Within GFN1-xTB (tight binding), PbSi$_{5}$C$_{6}$ in P3m1, trigonal is found to have a reciprocal of the direction-averaged inverse hole effective mass of 1.546 m0, a Hill-averaged shear modulus G$_{H}$ of 116.4 GPa, a VRH-averaged elastic modulus E of 288.4 GPa, an elastic stiffness constant C$_{11}$ of 355.9 GPa and an elastic stiffness constant C$_{12}$ of 112.6 GPa.

Within PET-OMAD-S (machine-learned potential), a 2D sheet of BiSbTe$_{3}$ (biaxially strained in plane by +1.5%) is found to have an energy relative to the unstrained structure of 2.532 meV atom⁻¹ and a mean in-plane 2D stress (positive = tensile) of 0.833 N/m.

orthorhombic Nb2WRuO8 in Cmm2, orthorhombic (+2% biaxial strain in (001), no Poisson relaxation) was studied in PBE, where its mean NN distance equals 2.025 Å, its d$_{min}$(Ru–first shell) equals 2.039 Å and its longest Ru bond length in the first coordination shell equals 2.104 Å.

Within MACE-MPA-0 (machine-learned potential), Sc2GeSiO7 in Cm is found to have a cell volume per atom of 12.3 A^3/atom.

Al$_{4}$Co in C2/m, monoclinic (under an applied pressure of 10 GPa) was studied in PBE, where its cell volume per atom equals 13.3 A^3/atom.

VZr$_{2}$HfO$_{8}$ in P$\bar{4}$m2, tetragonal was studied in PBEsol, where its crystallographic density D$_{x}$ equals 7.098 g cm⁻³, its mean NN distance equals 2.028 Å, its unit-cell parameter a equals 3.517 Å, its lattice parameter c equals 10.21 Å and its average distance from the V site to its 4 nearest neighbors equals 1.981 Å.

Within PBE, BaZrS3 in P63/mmc is found to have a cell volume per atom of 25.9 A^3/atom.

ordered Ge$_{0.5}$Sn$_{0.5}$O in P4mm, tetragonal was studied in HSE06@PBE, where its calculated band gap equals 1.10 eV.

ordered Ta$_{0.75}$Nb$_{0.25}$Co$_{2}$ in R3m, rhombohedral (in the ferromagnetic phase) was studied in PBEsol, where its magnetic moment per atom equals 0.13 μB per atom.

Within rigid-ion Morse (force field), ordered SrZr$_{0.5}$Ti$_{0.5}$O$_{3}$ in I4/m, tetragonal is found to have a cell volume per atom of 13.1 A^3/atom.

Sc$_{2}$GaN$_{3}$ in P$\bar{3}$m1, trigonal was studied in RPBE, where its calculated smallest direct gap equals 2.062 eV.

alpha-SnSe in Pnma (+1.2% biaxial strain in the (100) plane) was studied in rev-vdW-DF2, where its reciprocal of the direction-averaged inverse hole effective mass equals 0.287 m0, its energy relative to the unstrained structure equals 1.925 meV atom⁻¹ and its mean biaxial stress (tension positive) equals 0.930 GPa. As measured, unstrained SnSe (orthorhombic, distorted NaCl, Pnma) has a hole mass of 0.15 m_e.

Within PBEsol, rutile tungsten dioxide is found to have a cell volume per atom of 11.0 A^3/atom. When WO2 (P21/c) is measured, the volume is 11.09 Å³/atom (diffraction).

Pd$_{3}$Pt$_{3}$Fe$_{2}$ in P4mm, tetragonal was studied in PBEsol, where its electronic density of states near the Fermi level (within about 0.2 eV) equals 0.913 states/eV per atom, its spin polarization near the Fermi level equals -35.12 % and its largest local magnetic moment (spin contribution) equals 3.372 μ_B.

Within WC, Be$_{2}$PbGe$_{2}$ in P4/nmm, tetragonal (remark: doubtful) is found to have an electronic density of states near the Fermi level (within about 0.2 eV) of 0.202 states/eV per atom.

Within r2SCAN, TiTa5Ru6 in P2/m is found to have a d$_{min}$(Ta–first shell) of 2.627 Å and a longest Ta bond length in the first coordination shell of 2.934 Å.